Simulation summary

SrBaF4 [R-3m] was studied in DFT (PBEsol) (remark: without LO-TO splitting), where its highest zone-center phonon frequency equals 304 cm⁻¹.

Sn5S2Te3 [Cm] ((001) in-plane biaxial strain of -2%) was studied in DFT (PBEsol) (remark: doubtful: differences from other cells or methods may come from unequal k-meshes, smearings or other settings; without LO-TO splitting), where its highest zone-center phonon frequency equals 208 cm⁻¹.

Within DFT (PBEsol), ZnCN2 [I-42d] (-1.5% uniaxial strain along [110], other dimensions held) (remark: without LO-TO splitting) is found to have a highest zone-center phonon frequency of 2101 cm⁻¹.

B5N3P2 [Imm2] was studied in r2SCAN meta-GGA (remark: without LO-TO splitting), where its highest zone-center phonon frequency equals 1075 cm⁻¹.

KAgF2 [P63/mmc] was studied in DFT (PBEsol) (remark: without LO-TO splitting), where its highest zone-center phonon frequency equals 342 cm⁻¹.

Within MACE-MPA-0 (machine-learned potential), Hf3TiP4 [P3m1] (5 GPa) (remark: without LO-TO splitting) is found to have a highest zone-center phonon frequency of 369 cm⁻¹.

Within DFT (PBEsol), alpha-ZnP2 ((001) in-plane biaxial strain of +2%) (remark: without LO-TO splitting) is found to have a highest zone-center phonon frequency of 465 cm⁻¹.

InGaAlBAs4 [I-4] was studied in PET-OMAD-S (machine-learned potential) (remark: without LO-TO splitting), where its highest zone-center phonon frequency equals 546 cm⁻¹.

NiAuAgIn [I-4m2] was studied in r2SCAN meta-GGA (remark: doubtful: differences from other cells or methods may come from unequal k-meshes, smearings or other settings; without LO-TO splitting), where its highest zone-center phonon frequency equals 169 cm⁻¹.

Within PET-OMAD-S (machine-learned potential), B5N3As2 [Imm2] (remark: without LO-TO splitting) is found to have a highest zone-center phonon frequency of 1028 cm⁻¹.

Within r2SCAN meta-GGA, Mn2Ge2STe3 [R3m] (remark: not the ground state; without LO-TO splitting) is found to have a highest zone-center phonon frequency of 205 cm⁻¹.

Within HSE03, Sc4PSe3 [Pm-3m] (-2% biaxial strain in the (111) plane) (remark: without LO-TO splitting) is found to have a highest zone-center phonon frequency of 305 cm⁻¹.

TiTe3 [P21/m] (8 GPa) was studied in r2SCAN+D3(BJ) (remark: without LO-TO splitting), where its highest zone-center phonon frequency equals 292 cm⁻¹.

Within MACE-MPA-0 (machine-learned potential), AuCd [Pnma] (remark: without LO-TO splitting) is found to have a highest zone-center phonon frequency of 136 cm⁻¹.

Hf3ZrO [Pm-3m] was studied in DFT (PBEsol) (remark: without LO-TO splitting), where its highest zone-center phonon frequency equals 457 cm⁻¹.

Within DFT (PBEsol), In2AlGaS4 [Cm] (remark: without LO-TO splitting) is found to have a highest zone-center phonon frequency of 464 cm⁻¹.

scheelite-type HfGeO4 ([100] axis strained uniaxially by +1.2%) was studied in r2SCAN meta-GGA (remark: without LO-TO splitting), where its highest zone-center phonon frequency equals 794 cm⁻¹.

Within AM05+SOC, SrMg2H6 [P4/mmm] (remark: without LO-TO splitting) is found to have a highest zone-center phonon frequency of 1730 cm⁻¹.

NiAs-type TiS ([1-100] axis strained uniaxially by -1.2%) was studied in DFT (PBEsol) (remark: without LO-TO splitting), where its highest zone-center phonon frequency equals 363 cm⁻¹.

Within PET-OMat-S (machine-learned potential), TiCoNiAl [Pmmm] (remark: without LO-TO splitting) is found to have a highest zone-center phonon frequency of 338 cm⁻¹.

Within SevenNet-0 (machine-learned potential), Mg3Cd [Fm-3m] (at the lattice parameters of Mg3Nd) (remark: without LO-TO splitting) is found to have a highest zone-center phonon frequency of 158 cm⁻¹.

Within MACE-MPA-0 (machine-learned potential), NbIrZn [Cmcm] (remark: without LO-TO splitting) is found to have a highest zone-center phonon frequency of 252 cm⁻¹.

Within HISS, AgCu5 [P4/mmm] (20 GPa) (remark: without LO-TO splitting) is found to have a highest zone-center phonon frequency of 289 cm⁻¹.

WCl6 [R-3] (at 4 GPa) was studied in PET-OMAD-S+D3(BJ) (machine-learned potential) (remark: without LO-TO splitting), where its highest zone-center phonon frequency equals 428 cm⁻¹. When WCl6 (R-3) at ambient pressure is measured, the highest zone-centre phonon is 409 cm⁻¹ (powder, 295 K, FT-Raman).

MgZn3Se3Te [R3m] was studied in r2SCAN meta-GGA (remark: without LO-TO splitting), where its highest zone-center phonon frequency equals 291 cm⁻¹.

Within r2SCAN meta-GGA, CuZr2Sb3 [P-4m2] (remark: without LO-TO splitting) is found to have a highest zone-center phonon frequency of 206 cm⁻¹.

Within DFT (PBEsol), Ag2GeSe2Te [Imm2] (remark: without LO-TO splitting) is found to have a highest zone-center phonon frequency of 271 cm⁻¹.

V3Se2 [I4/mmm] (at the lattice parameters of V3Te2) was studied in rVV10 (remark: without LO-TO splitting), where its highest zone-center phonon frequency equals 344 cm⁻¹.

MoRh2 [P63/mmc] was studied in HSE06 hybrid DFT (remark: without LO-TO splitting), where its highest zone-center phonon frequency equals 226 cm⁻¹.

Within SevenNet-l3i5 (machine-learned potential), Ta4SiC2Sb [P-6m2] (remark: without LO-TO splitting) is found to have a highest zone-center phonon frequency of 527 cm⁻¹.

Within PET-MAD-S 1.6 (machine-learned potential), TaVGe [Fmmm] (remark: without LO-TO splitting) is found to have a highest zone-center phonon frequency of 325 cm⁻¹.

Within DFT-LDA, Bi4Te4SeS [P2/m] (remark: without LO-TO splitting) is found to have a highest zone-center phonon frequency of 181 cm⁻¹.